Calculated properties

- B35 iron germanide, -2.4% uniaxial deformation along [1-100]: HSE06 volume 15 Å^3/atom; vs experimental value: unstrained FeGe (P213): volume = 12.89 Å³/atom (diffraction)
- AlZn3MgLi (space group R3m, rhombohedral): HSE06 (remark: doubtful) density of electronic states g(E) within roughly 0.4 eV on either side of the Fermi level 0.217 states/eV per atom
- CsPSO2 (space group Immm): PBEsol+D3(BJ) (remark: doubtful: it relaxed to a cell whose proportions differ from the given one's by over 8%) formation energy -1.7 eV atom⁻¹
- Sc3Se2S (space group Immm), +1% uniaxial strain along [001]: PBEsol volume 19 Å^3/atom
- Ta3Mo5 (space group Amm2): AM05 volume 16 Å^3/atom
- Cu3Fe (space group P4/mmm, tetragonal): r²SCAN density of electronic states g(E) within roughly 0.4 eV on either side of the Fermi level 0.672 states/eV per atom, G_H 55.77 GPa, Young's modulus E in the Hill approximation 149.4 GPa, elastic stiffness c11 191.0 GPa, elastic stiffness c12 150.3 GPa, elastic stiffness c13 128.4 GPa
- BaMgPd2Zn2 (space group P-3m1), +0.5% biaxial strain in the (11-20) plane: HSE06 wavenumber of the lowest-lying optical phonon at the Brillouin zone centre (negative if imaginary) 56.10 cm-1
- AgOsO4 (space group I-4, tetragonal): optB86b-vdW density of electronic states g(E) within roughly 0.2 eV on either side of the Fermi level 0.804 states/eV per atom, spin polarization near the Fermi level 39.50 %, maximum local spin moment 0.347 μB
- ordered Mo0.75W0.25N (space group P-6m2, hexagonal): SCAN density of electronic states g(E) within roughly 0.4 eV on either side of the Fermi level 0.512 states/eV per atom
- SnNiRhHf (space group F-43m, cubic): r2SCAN-L density of electronic states g(E) within roughly 0.2 eV on either side of the Fermi level 0.665 states/eV per atom, mean Fermi velocity ⟨v_F⟩ 3.472 10⁵ m/s
- Hf3BN2 (space group Immm, orthorhombic), (001) plane strained biaxially by -2.25%, remaining dimensions unchanged: HSE03 theoretical VBM–CBM gap 0.0 eV
- ordered Al1.5Ga0.5S3 (space group P1, triclinic): PBEsol volume 21 Å^3/atom
- SnIn2MgN4 (space group I-42m, tetragonal): r2SCAN+D3(BJ)-ATM volume 15 Å^3/atom
- AlNb3CN (space group P-3m1, trigonal): PET-OMAD-S (machine-learned potential) formation energy -0.8 eV atom⁻¹
- InHf2N (space group P63/mmc, hexagonal): revTPSS volume 16 Å^3/atom
- strontium metavanadate (SrV2O6) (space group C2/m, monoclinic): PET-OMat-S (machine-learned potential) G_H 23.20 GPa, Young's modulus E in the Hill approximation 61.57 GPa, Poisson's ratio (Hill) 0.327, polycrystalline P-wave velocity 5.436 km s⁻¹, S-wave velocity of the polycrystalline material 2.755 km s⁻¹, Debye temperature from elastic constants 355.9 K